First-principles data

Zn2PBr (No. 156) by r²SCAN+D3(BJ) -> density 4.300 g/cm³, mean distance to the nearest neighbour 2.351 Å, lattice constant a 3.965 Å, lattice constant c 6.855 Å, mean distance from the Br site to its 3 nearest neighbours 2.634 Å
tantalum(V) oxide (Ta2O5) (No. 65), initial symmetry P2/m by GGA-PBEsol -> density 7.584 g/cm³, mean distance to the nearest neighbour 1.936 Å, lattice constant a 3.845 Å, lattice constant b 13.02 Å, lattice constant c 3.865 Å, shortest distance from Ta to another atom 1.903 Å; vs observed: Ta2O5 (orthorhombic): density = 8.02 g/cm³ (theoretical density)
WTeMoO9 (No. 164), P-3m1-type order, 0% pairs of dissimilar atoms by GGA-PBEsol -> density 5.646 g/cm³, mean distance to the nearest neighbour 1.889 Å, lattice constant a 5.349 Å, lattice constant c 13.09 Å
gallium(III) nitride (GaN) (No. 194) by r²SCAN+rVV10 -> density 4.580 g/cm³, mean distance to the nearest neighbour 1.839 Å, lattice constant a 3.186 Å, lattice constant c 6.908 Å, mean distance from the Ga site to its 3 nearest neighbours 1.839 Å; vs observed: GaN (wurtzite, P63mc): density = 6.15 g/cm³
α-zirconium monosilicide by r²SCAN -> density 5.609 g/cm³, mean distance to the nearest neighbour 2.601 Å, lattice constant a 7.008 Å, lattice constant b 3.794 Å, lattice constant c 5.314 Å, mean distance from the Zr site to its 7 nearest neighbours 2.789 Å; vs observed: density = 5.56 g/cm³ (B27 orthorhombic), a = 6.968, b = 3.778, c = 5.291 Å (diffraction, on the paper's own axes)
MoReS2Se2 (No. 187) by PBE+D3(BJ) -> density 7.481 g/cm³, mean distance to the nearest neighbour 2.458 Å, lattice constant a 3.260 Å, lattice constant c 12.16 Å, mean distance from the Re site to its 6 nearest neighbours 2.392 Å
A15 Cr3Ge, -3% uniaxial deformation along [110] by GGA-PBEsol -> density 8.290 g/cm³, mean distance to the nearest neighbour 2.309 Å, shortest distance from Ge to its first shell of neighbours 2.475 Å, longest distance from Ge to its first shell of neighbours 2.540 Å, mean transverse strain 0.834 %; vs observed: unstrained Cr3Ge (cubic, Pm-3n): density = 7.68 g/cm³ (theoretical)
Lu3LaO6 (No. 156) by GGA-PBEsol -> density 9.442 g/cm³, mean distance to the nearest neighbour 2.256 Å, lattice constant a 3.653 Å, lattice constant c 11.56 Å, mean distance from the Lu site to its first shell of neighbours 2.244 Å